{"formula": "N", "sg": "C2221", "xc": "MS1", "threshold energy for strong absorption (10 per micrometer) [eV]": 9.165, "optical reflectance for 589 nm light [%]": 2.520, "index of refraction n for 589 nm light": 1.377, "extinction coefficient k at 589 nm": 0.000, "index of refraction n for 193 nm light": 1.501, "extinction coefficient k at 193 nm": 0.000, "measured": "N2 (solid): refractive index 1.22 (at 488 nm, 60 K)"}
{"formula": "Nb2Ti3S2Se8", "sg": "P3m1", "xc": "rev-vdW-DF2", "density of states within about 0.4 eV of the Fermi energy [states/eV per atom]": 0.442}
{"formula": "K3AuS2", "sg": "R32", "xc": "SG4", "hole effective mass (harmonic mean over directions) [m0]": 2.326}
{"formula": "Cd2MgS3", "sg": "I4/mmm", "xc": "SevenNet-l3i5 (machine-learned potential)", "V/N [Å3/atom]": 20.0}
{"formula": "La4FeCuCo2Ge8", "sg": "Cm", "case": "-1.5% biaxial strain in the (001) plane", "xc": "PET-OMAD-S (machine-learned potential)", "V/N [Å3/atom]": 18.6}
{"formula": "C10H10Cl4N2Pt", "sg": "C2/m", "case": "under an applied pressure of 1.5 GPa", "xc": "r2SCAN+rVV10+SOC", "computed bandgap [eV]": 0.84}
{"formula": "Ni", "sg": "Fm-3m", "case": "ε_[111] = -0.75%, uniaxial", "xc": "GGA-PBEsol", "V/N [Å3/atom]": 10.3, "measured": "unstrained Ni (Fm-3m): volume 10.94 Å³/atom (293 K, diffraction)"}
{"formula": "Sc4ZnC2Pb", "sg": "P-6m2", "xc": "r2SCAN-L", "V/N [Å3/atom]": 18.0}
{"formula": "PdCoNiAuIn6", "sg": "Pm", "case": "ε_biax = -1.5% in the (001) plane", "xc": "PET-OMat-S (machine-learned potential)", "V/N [Å3/atom]": 19.7}
{"formula": "Fe3Mn2Ni5", "sg": "P3m1", "xc": "MACE-MPA-0 (machine-learned potential)", "formation energy per atom [eV/atom]": 0.02}
{"formula": "NiAg2CuO4", "sg": "P2/m", "case": "ε_biax = +1% in the (001) plane", "xc": "MS0", "density of states within about 0.2 eV of the Fermi energy [states/eV per atom]": 0.261, "electron spin polarization in an energy window around E_F [%]": 5.76, "maximum site-projected spin moment [μ_B]": 0.941}
{"formula": "TlI-type SnS", "case": "ε_[010] = +1.6%, uniaxial", "xc": "HSE06", "median photon energy of the optical transitions [eV]": 3.335}